Calculated properties

crystal, space group, case, functional, remark, result, experiment
ordered Zr0.875Ti0.125Mo2O8, "C2/m, No. 12", -, rev-vdW-DF2, -, enthalpy of formation -2.45 eV per atom, -
Al2Mo, "Fddd, No. 70", -, DFT (r2SCAN), -, enthalpy of formation -0.21 eV per atom, -
ThCu2Na2Te4, "C2/m, No. 12", neutral V_Cu, DFT (r2SCAN), -, total magnetic moment difference (cell with one vacancy minus perfect cell) 0.00 μ_B, -
Al5IrSc, "P4/mmm, No. 123", -, DFT (r2SCAN), -, minimum site-exchange energy of two unlike atoms 1.76 eV, -
HgPd3Ca3, "Cmcm, No. 63", -, DFT (r2SCAN), -, atomic volume 23.0 A^3/atom, -
LuBiS3, R3c, -, DFT (r2SCAN), -, bulk modulus B 62 GPa, -
InTi3C(010) slab, "Cmcm, No. 63", -, DFT (r2SCAN), -, E_vac − E_F 4.20 eV, -
HoHg3, P63/mmc, (11-20) surface, DFT (r2SCAN), perhaps lowered by a distortion, specific surface energy 0.73 J/m2, -
orthorhombic InAgS2, -, -, evGW0 from r²SCAN, -, minimum direct band gap (evGW0) 1.81 eV, "band gap 1.98 eV (300 K, polarized electroreflectance)"
Pt4Ni7, "P-1, No. 2", -, DFT (r2SCAN), -, bulk modulus B 213 GPa, -
brookite (TiO2), -, -, r²SCANh, -, computed direct band gap 3.60 eV; D_calc 4.16 g/cm³; decomposition energy (negative if stable) 6 meV per atom, "band gap 3.0 eV (brookite), density 4.17 g/cm³ (brookite, theoretical density)"
VCdCuO4(100) slab, "Cmcm, No. 63", -, r²SCAN+U+rVV10, -, specific surface energy 0.90 J/m2, -
AlTi3N4, Pm-3m, dilute B solute, DFT (r2SCAN), -, enthalpy of solution of B substituting for N -0.38 eV; N-site substitutional solution enthalpy of B at solute saturation 0.78 eV; change in supercell volume on replacing one nitrogen atom with boron 3.2 Å^3, -
Ni8Co, "I4/mmm, No. 139", -, r²SCAN+rVV10, -, D_calc 9.37 g/cm³; decomposition energy (negative if stable) -1 meV per atom; cohesive energy of the solid 4.93 eV per atom; total density of states (TDOS) at E_F 0.81 per eV per atom, -
Zr3CuN, Cmcm, neutral N vacancy, DFT (r2SCAN), -, total magnetic moment difference (cell with one vacancy minus perfect cell) 0.00 μ_B, -
B2 AlRh(110) slab, -, -, DFT (r2SCAN), -, r²SCAN ΔE_ads(H) -0.51 eV; r²SCAN ΔE_ads(S) -1.607 eV; r2SCAN adsorption energy of H relative to that of S 1.09 eV, -
witherite (BaCO3), Pnma, "gap: HSE06, wavelength: 589, thickness: 500", "r²SCAN with independent particles and HSE06's gap, where absorption reaches 1 per μm", 0.95 eV above the gap, photon energy at which the absorption coefficient reaches 1 μm⁻¹ 7.22 eV, -
AlTi48C8O16, "P31m, No. 157", spin-restricted, DFT (r2SCAN), -, enthalpy of formation -1.50 eV per atom, -
Au2ThSi2, "I4/mmm, No. 139", -, DFT (r2SCAN), -, bulk modulus B 137 GPa, -
IrV2B2, "Pnnm, No. 58", -, DFT (r2SCAN), -, modulus of rigidity (G) 155 GPa; elastic modulus 397 GPa, -
Bi2Sr(130) slab, "Cmcm, No. 63", -, r²SCAN+rVV10, -, E_vac − E_F 3.46 eV, -
LaGaTe2, R-3m, (0001) surface, DFT (r2SCAN), -, specific surface energy 0.14 J/m2, -
AgRuSc2, "Fm-3m, No. 225", -, r²SCAN+rVV10, -, bulk modulus B 126 GPa, -
Sn4Cd4Sr3(121) slab, "Immm, No. 71", -, DFT (r2SCAN), "on (121), N next to Sr, H to Sn and Sr", kinetic barrier to dissociation of surface-bound NH3 with the r2SCAN meta-GGA 1.31 eV; activation barrier E_a for dissociative adsorption of NH3(g) calculated with the r2SCAN functional 0.46 eV; r2SCAN final-state (FS) energy of NH3 split into neighbouring adsorbates -0.40 eV; TS energy for NH3 bond scission calculated with the r2SCAN meta-GGA 0.461 eV, -